DFT results

We ran r²SCAN+rVV10 on indium monosulfide (space group R-3m) and found that its volume is 26.4 Å³ per atom. When InS (Pnnm) is measured, the volume is 23.29 Å³/atom (diffraction). When LiScO2 (space group I41/amd) is calculated with r2SCAN, the volume is 10.1 Å³ per atom. We ran r²SCAN+rVV10 on Al2Si2O5(OH)4 (space group P1) and found that its volume is 9.5 Å³ per atom. Experimentally, it has a volume of 9.67 Å³/atom (2 K, diffraction). When vanadium(V) oxide (space group C2/m) is calculated with r2SCAN, the volume is 12.8 Å³ per atom. In the lab, it shows a volume of 12.42 Å³/atom (diffraction). When CaMg5S6 (space group C2/m) is calculated with r2SCAN, the volume is 18.5 Å³ per atom. We ran r2SCAN on UNi4In (space group F-43m) and found that its volume is 14.3 Å³ per atom. When WC-type vanadium mononitride is calculated with r2SCAN, the volume is 8.5 Å³ per atom. As measured, VN (Fm-3m) has a volume of 8.82 Å³/atom (293 K, diffraction). When BaNbSbO6 (space group P-31c) is calculated with r2SCAN, the volume is 15.8 Å³ per atom. We ran r2SCAN on Gd3BiO7 (space group Cmcm) and found that its volume is 14.3 Å³ per atom. When LuB2C (space group Pbam) is calculated with r2SCAN, the volume is 10.1 Å³ per atom. We ran r2SCAN on Ca2AlF7 (space group Pnma) and found that its volume is 12.8 Å³ per atom. Experimentally, it has a volume of 12.84 Å³/atom (diffraction). We ran r2SCAN on Hf2CN (space group R-3m) and found that its volume is 12.1 Å³ per atom. When Sc3TaO7 (space group C2221) is calculated with r2SCAN, the volume is 11.7 Å³ per atom. When Sr2Ru2O7 (space group Fd-3m) is calculated with r2SCAN, the volume is 12.9 Å³ per atom. We ran r2SCAN on AgCrSe2 (space group R3m) and found that its volume is 20.0 Å³ per atom. As measured, it has a volume of 20.66 Å³/atom (4 K, diffraction). We ran r2SCAN on La2SiO5 (space group P21/c) and found that its volume is 14.7 Å³ per atom.